Compound; experiment; Functional; Atomic volume [Å³ per atom]
rock-salt GdN; volume 15.62 Å³/atom (diffraction); rVV10; 15.7
orthorhombic SrBi2Nb2O9; volume 13.53 Å³/atom (diffraction); rev-vdW-DF2; 13.8